With BEEF-vdW, we obtain for zinc monoarsenide (space group No. 61) a volume of 20.7 Å³/atom. As measured, it has a volume of 19.46 Å³/atom (100 K, diffraction).

With LAK, we obtain for K2SO4 (space group Pnma) a volume of 15.0 Å³/atom. Experimentally, K2SO4 (Pnma) has a volume of 15.50 Å³/atom (diffraction).

With HSEsol, we obtain for cubic rubidium manganese fluoride a volume of 14.8 Å³/atom.

With DFT-r2SCAN, we obtain for fluorite-type terbium dioxide (valence configuration includes 4f) a volume of 12.2 Å³/atom. In experiments on it, the volume is 11.85 Å³/atom (diffraction).

Calculations on ScAu2 (space group No. 139) with PET-OMATPES (a learned potential that was trained on r²SCAN), at its own relaxed structure and not DFT's yield a volume of 18.4 Å³/atom.

With revPBE, we obtain for Zr2InC MAX phase (space group No. 194) a volume of 18.8 Å³/atom.

With optB88-vdW, we obtain for ZrSnS3 (space group No. 62) a volume of 24.2 Å³/atom. Experiment gives ZrSnS3 (Pnma) a volume of 23.63 Å³/atom (295 K, diffraction).

Calculations on B1 strontium selenide with revPBE+D3 yield a volume of 29.8 Å³/atom. When it is measured, the volume is 30.23 Å³/atom (diffraction).

Calculations on Sr2CaWO6 (space group P21/c) with vdW-DF-cx yield a volume of 13.8 Å³/atom. Measurements on it find a volume of 13.84 Å³/atom (293 K, diffraction).

Calculations on Zr2Ga (space group No. 140) with vdW-DF-cx yield a volume of 19.8 Å³/atom. Experimentally, it has a volume of 20.39 Å³/atom (diffraction).

Calculations on trigonal cesium nitrate with HSE06+D3 yield a volume of 17.4 Å³/atom. Experiment gives it a volume of 18.00 Å³/atom (diffraction).

Calculations on blythite (Mn5Si3O12) with r²SCAN+D4 yield a volume of 10.2 Å³/atom. Experiment gives Mn5Si3O12 (Ia-3d) a volume of 10.40 Å³/atom (diffraction).

Calculations on α-Bi2O2(SeO3) with HSE06+D3 yield a volume of 15.5 Å³/atom. Measurements on Bi2O2(SeO3) (Aem2) find a volume of 15.91 Å³/atom (293 K, diffraction).

Calculations on CaV2O6 (space group C2/m) with DFT (LDA) yield a volume of 13.1 Å³/atom.

With r²SCAN+rVV10, we obtain for europium(III) tungstate (space group No. 15) a volume of 13.7 Å³/atom. Experiment gives Eu2W3O12 (C2/c) a volume of 13.89 Å³/atom (diffraction).

Calculations on B2 HoRh with DFT-HSE06 yield a volume of 19.4 Å³/atom. Measurements on HoRh (Pm-3m) find a volume of 19.44 Å³/atom (diffraction).

With r²SCAN+rVV10, we obtain for Co2VGa (space group No. 225) a volume of 11.6 Å³/atom. Experimentally, Co2VGa (Fm-3m) has a volume of 12.08 Å³/atom (diffraction).

Calculations on titanium oxybromide (space group No. 59) with vdW-DF2 yield a volume of 20.2 Å³/atom. When it is measured, the volume is 18.77 Å³/atom (diffraction).

Calculations on half-Heusler HfNiSn (space group F-43m) with HSE06+D3 yield a volume of 17.9 Å³/atom. Experiment gives it a volume of 18.77 Å³/atom (diffraction).

Calculations on CeRhAs (space group No. 62) with revPBE+D3 yield a volume of 18.6 Å³/atom. As measured, CeRhAs (Pnma) has a volume of 19.92 Å³/atom (diffraction).

Calculations on B1 titanium carbide with r²SCAN, at 300 K with vibrations yield a volume of 10.2 Å³/atom. Experimentally, it has a volume of 10.13 Å³/atom (diffraction).

With vdW-DF2, we obtain for YCo3B2 (space group No. 191) a volume of 11.5 Å³/atom. Experimentally, YCo3B2 (P6/mmm) has a volume of 11.11 Å³/atom (diffraction).

Calculations on tetragonal Mn2B (space group I4/mcm) with r²SCAN0 yield a volume of 11.9 Å³/atom. Experiment gives it a volume of 9.29 Å³/atom (diffraction).

Calculations on zirconium silicate (space group No. 141) with BEEF-vdW yield a volume of 11.2 Å³/atom. Experimentally, ZrSiO4 (I41/amd) has a volume of 10.94 Å³/atom (diffraction).